Calculated properties

According to HSE06 hybrid DFT, MgGeP2 (magnesium germanium phosphide) (#122) has a unit-cell parameter a of 5.762 angstrom, a unit cell dimension c of 10.62 angstrom, a theoretical density of 2.994 g/cm3, a mean nearest-neighbour distance of 2.383 angstrom, a shortest bond length from P to its first coordination sphere of 2.331 angstrom and a longest P bond length in the first coordination shell of 2.540 angstrom. As measured, MgGeP2 (sphalerite, F-43m) has a density of 2.92 g/cm³ (298 K, X-ray). According to r2SCAN meta-GGA, Ti4InC2P (#187) has a unit-cell parameter a of 3.159 angstrom, a unit cell dimension c of 12.81 angstrom, a theoretical density of 5.420 g/cm3 and a mean nearest-neighbour distance of 2.296 angstrom. At the HSE06 hybrid DFT level, ordered AgIn0.5Al0.5Se2 (#82) shows a unit-cell parameter a of 6.090 angstrom, a unit cell dimension c of 11.43 angstrom, a theoretical density of 5.274 g/cm3 and a mean nearest-neighbour distance of 2.496 angstrom. According to GGA-PBEsol, ordered Sc0.5Al0.5N (#26) has a unit-cell parameter a of 3.408 angstrom, a b of 6.120 angstrom, a theoretical density of 3.570 g/cm3 and a mean nearest-neighbour distance of 1.940 angstrom. According to r2SCAN meta-GGA, ZrSiC2 (P3m1) (+1.2% biaxial strain in the (0001) plane) has a unit-cell parameter a of 3.419 angstrom, a unit cell dimension c of 5.343 angstrom, a theoretical density of 4.401 g/cm3, a mean nearest-neighbour distance of 1.958 angstrom, a shortest bond length from Si to its first coordination sphere of 1.848 angstrom and a longest Si bond length in the first coordination shell of 2.035 angstrom. According to r2SCAN meta-GGA, 2H-ScCuO2 (#194) (at 5 GPa) has a unit-cell parameter a of 3.178 angstrom, a unit cell dimension c of 11.35 angstrom, a theoretical density of 4.700 g/cm3, a mean nearest-neighbour distance of 1.886 angstrom, a shortest bond length from Sc to its first coordination sphere of 2.101 angstrom and a longest Sc bond length in the first coordination shell of 2.101 angstrom. When ScCuO2 (P63/mmc) at ambient pressure is measured, a = 3.216, c = 11.408 Å (50 K, diffraction). At the r2SCAN+D3(BJ) level, F (fluorine) (#166) (at 6 GPa) (remark: doubtful) shows a unit-cell parameter a of 2.738 angstrom, a unit cell dimension c of 9.926 angstrom, a theoretical density of 2.937 g/cm3, a mean nearest-neighbour distance of 1.397 angstrom, a shortest bond length from F to its first coordination sphere of 1.397 angstrom and a longest F bond length in the first coordination shell of 1.397 angstrom. In experiments on F2 (solid) at ambient pressure, the density is 1.9 g/cm³. According to r2SCAN meta-GGA, CoAl (R-3m) has a unit-cell parameter a of 3.990 angstrom, a unit cell dimension c of 4.885 angstrom, a theoretical density of 6.354 g/cm3, a mean nearest-neighbour distance of 2.442 angstrom and an average nearest-neighbor distance around Al (CN = 8) of 2.443 angstrom. Experiment gives CoAl (Pm-3m) a density of 6.07 g/cm³ (pycnometric). According to r2SCAN meta-GGA, TaW7 (P4/mmm) has a unit-cell parameter a of 4.496 angstrom, a unit cell dimension c of 6.375 angstrom, a theoretical density of 18.91 g/cm3 and a mean nearest-neighbour distance of 2.752 angstrom. According to r2SCAN meta-GGA, SrZrAs2O8 (#12) (at 12 GPa) has a unit-cell parameter a of 7.487 angstrom, a b of 5.501 angstrom, a unit cell dimension c of 7.307 angstrom, a theoretical density of 5.066 g/cm3, a mean nearest-neighbour distance of 1.765 angstrom and a shortest bond length from Zr to its first coordination sphere of 2.027 angstrom. According to r2SCAN meta-GGA, SrAl2Te4 (#125) has a unit-cell parameter a of 8.382 angstrom, a unit cell dimension c of 6.738 angstrom, a theoretical density of 4.574 g/cm3, a mean nearest-neighbour distance of 2.760 angstrom, a shortest bond length from Sr to its first coordination sphere of 3.531 angstrom and a longest Sr bond length in the first coordination shell of 3.531 angstrom. At the r2SCAN meta-GGA level, Zr2CO (#166) shows a unit-cell parameter a of 3.282 angstrom, a unit cell dimension c of 16.29 angstrom, a theoretical density of 6.901 g/cm3, a mean nearest-neighbour distance of 2.300 angstrom, a shortest bond length from Zr to its first coordination sphere of 2.268 angstrom and a longest Zr bond length in the first coordination shell of 2.397 angstrom. At the r2SCAN meta-GGA level, Ti2BC (#38) shows a unit-cell parameter a of 2.916 angstrom, a b of 3.227 angstrom, a unit cell dimension c of 8.349 angstrom, a theoretical density of 5.011 g/cm3 and a mean nearest-neighbour distance of 2.015 angstrom. At the HSE06+D3 level, Kr (krypton) (#223) (at 3 GPa) shows a unit-cell parameter a of 6.634 angstrom, a theoretical density of 3.813 g/cm3, a mean nearest-neighbour distance of 3.415 angstrom, a shortest bond length from Kr to its first coordination sphere of 3.317 angstrom, a longest Kr bond length in the first coordination shell of 4.062 angstrom and a change in cell volume of -37.45 %. Experimentally, Kr (solid, Fm-3m) at ambient pressure has a density of 2823 kg/m³ (solid at melting point). According to r2SCAN meta-GGA, CdZn6S7 (#160) has a unit-cell parameter a of 3.850 angstrom, a unit cell dimension c of 66.51 angstrom, a theoretical density of 4.254 g/cm3 and a mean nearest-neighbour distance of 2.342 angstrom. At the r2SCAN meta-GGA level, Ti2WC2 (#8) shows a unit-cell parameter a of 5.254 angstrom, a b of 3.033 angstrom, a unit cell dimension c of 7.482 angstrom, a theoretical density of 8.698 g/cm3, a mean nearest-neighbour distance of 2.113 angstrom and an average nearest-neighbor distance around W (CN = 3) of 2.111 angstrom.